{"formula": "monoclinic MgB2O4", "sg": "C2/c", "xc": "r2SCANh", "net spin moment [μB per atom]": 0.0}
{"formula": "tetragonal CuZn2AlS4", "sg": "I-42m", "xc": "AFQMC on cohesion (with the RPA's size correction)", "AFQMC cohesive energy [eV per atom]": 3.78, "proportion of the cohesion energy arising from correlation effects [%]": 38}
{"formula": "tetragonal TiFePt2", "sg": "P4/mmm", "xc": "r²SCAN", "net spin moment [μB per atom]": 0.5}
{"formula": "trigonal SrMg2Sb2", "sg": "P-3m1", "xc": "derived from diffusion Monte Carlo on cohesion (with LDA's fixed nodes) and from the RPA on formation and cohesion (on r2SCAN's orbitals)", "RPA underestimation of the cohesive energy [eV per atom]": 0.03}
{"formula": "Sc5Co2", "sg": "C2/c", "xc": "r²SCAN", "net spin moment [μB per atom]": 0.0}
{"formula": "MoCoB", "sg": "Pnma", "xc": "PBEsol", "volume per atom [Å³/atom]": 10, "measured": "volume = 10.26 Å³/atom (diffraction)"}
{"formula": "rock-salt PbSe", "sg": "Fm-3m", "xc": "rev-vdW-DF2", "net spin moment [μB per atom]": 0.0}
{"formula": "Hg3Te2S", "sg": "P3m1", "case": "(11-20) surface", "xc": "r2SCAN+rVV10", "ionization potential [eV]": 5.2}
{"formula": "tetragonal SrIr4B4", "sg": "P42/n", "xc": "r²SCAN", "shear modulus [GPa]": 86, "E [GPa]": 230}
{"formula": "Mn2Pd3", "sg": "Cmmm", "case": "(111) surface", "xc": "r²SCAN", "work function φ [eV]": 4.3}
{"formula": "orthorhombic Ta5Mo6Fe", "sg": "Immm", "case": "element: Fe", "xc": "r2SCAN, calibrated", "Fe-57 chemical isomer shift [mm/s]": 0.01}
{"formula": "trigonal Ti6O", "sg": "P-31c", "xc": "r2SCAN+DMFT at 600 K with a fixed double counting", "percentage of magnetic-ion-derived states at the poorer edge of the DMFT gap E_g, reported as 0 if E_g is zero or set by a wide band [%]": 0.00}
{"formula": "rhombohedral Fe9Ga", "sg": "R-3m", "xc": "r²SCAN", "largest site-resolved magnetic moment [μB]": 2.78, "saturation magnetic polarisation J_s [T]": 2.27, "abs((N_↑ − N_↓)/(N_↑ + N_↓)) at E_F [%]": 55, "energy gain of the FM state over the most stable alternative spin configuration [meV per magnetic atom]": 40}
{"formula": "monoclinic AgAuO2", "sg": "P21/c", "xc": "r²SCAN", "mass per unit volume [g cm⁻³]": 9.67, "ΔE vs. competing phases [meV per atom]": -45, "E_coh [eV per atom]": 3.22}
{"formula": "monoclinic As2TeS2 (40-1)", "sg": "C2/m", "xc": "r2SCAN+rVV10", "E_surf [J/m2]": 0.3}
{"formula": "monoclinic CsPO3", "sg": "P21/c", "xc": "r²SCAN", "net spin moment [μB per atom]": 0.0}
{"formula": "orthorhombic V4Mn3Os", "sg": "Pmmm", "xc": "OFR2", "formation energy [eV per atom]": -0.3}
{"formula": "SrAuO2", "sg": "C2/m", "xc": "r²SCAN", "net spin moment [μB per atom]": 0.0}
{"formula": "triclinic Na13Pb2 (023)", "sg": "P-1", "xc": "r²SCAN", "E_surf [J/m2]": 0.3}
{"formula": "orthorhombic YTi4N6", "sg": "Cmcm", "xc": "PBEsol+DMFT at 600 K with a fixed double counting, paramagnetic", "energy gap from paramagnetic DMFT [eV]": 0.0, "mass renormalisation factor within DMFT": 1.12, "Sommerfeld coefficient γ per formula unit from DMFT [mJ/(mol K²)]": 4.8, "max. local √⟨m_z²⟩ (DMFT) [μB]": 1.37, "DMFT long-time local moment along one axis in the paramagnetic state, maximum over sites [μB]": 0.04}
{"formula": "NiThO3", "sg": "Pnma", "xc": "r2SCAN+U", "incompressibility [GPa]": 178}
{"formula": "K2Mn2Si3O9", "sg": "Pc", "xc": "r²SCAN", "formation energy [eV per atom]": -2.6}
{"formula": "tetragonal Fe3GaAl2", "sg": "P4/mmm", "xc": "r²SCAN", "mass per unit volume [g cm⁻³]": 6.29, "ΔE vs. competing phases [meV per atom]": 7, "E_coh [eV per atom]": 4.21, "Fermi-level density of states [per eV per atom]": 0.20}
{"formula": "triclinic Sr16V12O39", "sg": "P1", "xc": "r2SCAN+U", "formation energy [eV per atom]": -3.0}
{"formula": "orthorhombic Cr2SiO4", "sg": "Fddd", "xc": "r2SCANh", "net spin moment [μB per atom]": 0.0}
{"formula": "monoclinic CF4", "sg": "C2/c", "xc": "r2SCAN+D4", "lattice energy (E_latt) [kJ mol⁻¹]": 21.1}
{"formula": "tetragonal Pb3Ti2O7", "sg": "I4/mmm", "xc": "r2SCAN+rVV10", "net spin moment [μB per atom]": 0.0}
{"formula": "tetragonal FeCo8 (211)", "sg": "I4/mmm", "xc": "r²SCAN", "E_surf [J/m2]": 2.7}
{"formula": "orthorhombic Dy3Co3Cu", "sg": "Cmcm", "xc": "r²SCAN", "volume per atom [Å³/atom]": 18}
{"formula": "wurtzite AlN", "sg": "P63mc", "xc": "r2SCAN+rVV10", "formation energy [eV per atom]": -1.7, "measured": "formation enthalpy = -80 kcal/mol (291 K)"}
{"formula": "cubic TiMnFe4 (100)", "sg": "F-43m", "xc": "r²SCAN", "work function φ [eV]": 4.1}
{"formula": "orthorhombic Fe2NiB (011)", "sg": "Pnma", "xc": "r²SCAN", "E_surf [J/m2]": 2.4}